Q: What does DFT (PBEsol) give for GeS2 (Fdd2) (+1.6% uniaxial strain along [010]) (remark: without LO-TO splitting)?
A: The top optical phonon is 428 cm-1.

Q: What does DFT (PBEsol) give for SnGe3S2Se2 (R3m) (remark: without LO-TO splitting)?
A: The top optical phonon is 249 cm-1.

Q: What does HISS give for TaGeP (P4/nmm) (remark: without LO-TO splitting)?
A: The top optical phonon is 388 cm-1.

Q: What does DFT (PBEsol) give for silver aluminium selenide (P4_2/m) (remark: without LO-TO splitting)?
A: The top optical phonon is 427 cm-1.

Q: What does r2SCAN meta-GGA give for Zr2CoNi (P21/m) (-0.5% biaxial strain in the (001) plane) (remark: without LO-TO splitting)?
A: The top optical phonon is 222 cm-1.

Task: estimate the DFT (PBEsol) result for TaRh2Zn (I4/mmm) (remark: without LO-TO splitting).
Answer: top optical phonon 218 cm-1

Task: estimate the HSE03 result for PdNi2Ga (P4/mmm) (remark: doubtful: it relaxed to a cell whose proportions differ from the given one's by over 8%; without LO-TO splitting).
Answer: top optical phonon 241 cm-1

Q: What does DFT (PBEsol) give for Y8Si5C (I-4) (-1.2% biaxial strain in the (001) plane) (remark: without LO-TO splitting)?
A: The top optical phonon is 371 cm-1.

Task: estimate the r2SCAN meta-GGA result for zirconium dioxide (Pca2_1) (remark: without LO-TO splitting).
Answer: top optical phonon 724 cm-1
As measured, ZrO2 (monoclinic, P21/c) has a highest zone-centre phonon of 753 cm⁻¹ (powder, Raman spectroscopy).

Task: estimate the PET-OMAD-S (machine-learned potential) result for CsK3Cl4 (Cmmm) (+4.5% biaxial strain in the (010) plane, other dimensions held) (remark: without LO-TO splitting).
Answer: top optical phonon 146 cm-1

Q: What does r2SCAN meta-GGA give for BaLaPd2Sb2 (P-3m1) (remark: without LO-TO splitting)?
A: The top optical phonon is 182 cm-1.

Task: estimate the DFT (PBEsol) result for Pd3Au (I4/mmm) (at 4 GPa) (remark: without LO-TO splitting).
Answer: top optical phonon 222 cm-1

Q: What does MACE-MPA-0 (machine-learned potential) give for MgRh2In (Fm-3m) (remark: without LO-TO splitting)?
A: The top optical phonon is 253 cm-1.

Q: What does r2SCAN meta-GGA give for tetragonal YNbO4 (I41/a) (+1.6% biaxial strain in the (001) plane) (remark: without LO-TO splitting)?
A: The top optical phonon is 789 cm-1.
As measured, unstrained YNbO4 (M fergusonite (monoclinic), C2/c) has a highest zone-centre phonon of 815 cm⁻¹ (powder, Raman-active modes only, Raman spectroscopy).

Task: estimate the r2SCAN meta-GGA result for Cs2PtS2 (Immm) (remark: without LO-TO splitting).
Answer: top optical phonon 343 cm-1

Task: estimate the HISS result for La2TiNbGe2 (P-4m2) (+2% biaxial strain in the (001) plane, other dimensions held) (remark: without LO-TO splitting).
Answer: top optical phonon 250 cm-1

Task: estimate the DFT (PBEsol) result for CsHF (C2/m) (at 1.5 GPa) (remark: without LO-TO splitting).
Answer: top optical phonon 3958 cm-1

Task: estimate the DFT (PBEsol) result for BaAl2Te4 (I422) (remark: without LO-TO splitting).
Answer: top optical phonon 343 cm-1

Q: What does r2SCAN meta-GGA give for YFe2GeSi (I4mm) (remark: doubtful: it relaxed to a cell whose proportions differ from the given one's by over 8%; without LO-TO splitting)?
A: The top optical phonon is 375 cm-1.

Task: estimate the r2SCAN+D3(BJ)-ATM result for Ca5Se4Te (I4/m) (remark: without LO-TO splitting).
Answer: top optical phonon 241 cm-1

Q: What does DFT (PBEsol) give for WRhPtNi (I-4m2) (remark: without LO-TO splitting)?
A: The top optical phonon is 231 cm-1.

Q: What does r2SCAN meta-GGA give for Rh4Co (I4/m) (remark: without LO-TO splitting)?
A: The top optical phonon is 231 cm-1.

Task: estimate the PET-OMat-S (machine-learned potential) result for Pb3Ge2Sn (P3m1) (remark: without LO-TO splitting).
Answer: top optical phonon 227 cm-1

Q: What does r2SCAN meta-GGA give for AlB4P5 (R3m) (remark: without LO-TO splitting)?
A: The top optical phonon is 793 cm-1.

Q: What does DFT-LDA give for MgNbOsGa (F-43m) (remark: without LO-TO splitting)?
A: The top optical phonon is 340 cm-1.

Task: estimate the SevenNet-0 (machine-learned potential) result for SrAg2O2 (P-3m1) (remark: without LO-TO splitting).
Answer: top optical phonon 374 cm-1

Q: What does PET-OMat-S (machine-learned potential) give for TiAl3-type Pd3In (at 2.5 GPa) (remark: without LO-TO splitting)?
A: The top optical phonon is 199 cm-1.

Task: estimate the r2SCAN+D3(BJ) result for La4AsPBr4 (C2/m) (remark: without LO-TO splitting).
Answer: top optical phonon 270 cm-1

Task: estimate the DFT (PBEsol) result for V8Rh (I4/mmm) (+2.4% uniaxial strain along [001], other dimensions held) (remark: without LO-TO splitting).
Answer: top optical phonon 319 cm-1

Task: estimate the HSE06 hybrid DFT result for phi-AgIn2 (I4/mcm) (-3% biaxial strain in the (001) plane, other dimensions held) (remark: without LO-TO splitting).
Answer: top optical phonon 188 cm-1

Task: estimate the DFT (PBEsol) result for Pt2CdB (P-3m1) (remark: without LO-TO splitting).
Answer: top optical phonon 489 cm-1

Q: What does DFT (PBEsol) give for Sr2CaBN3 (P4/mmm) (remark: without LO-TO splitting)?
A: The top optical phonon is 1688 cm-1.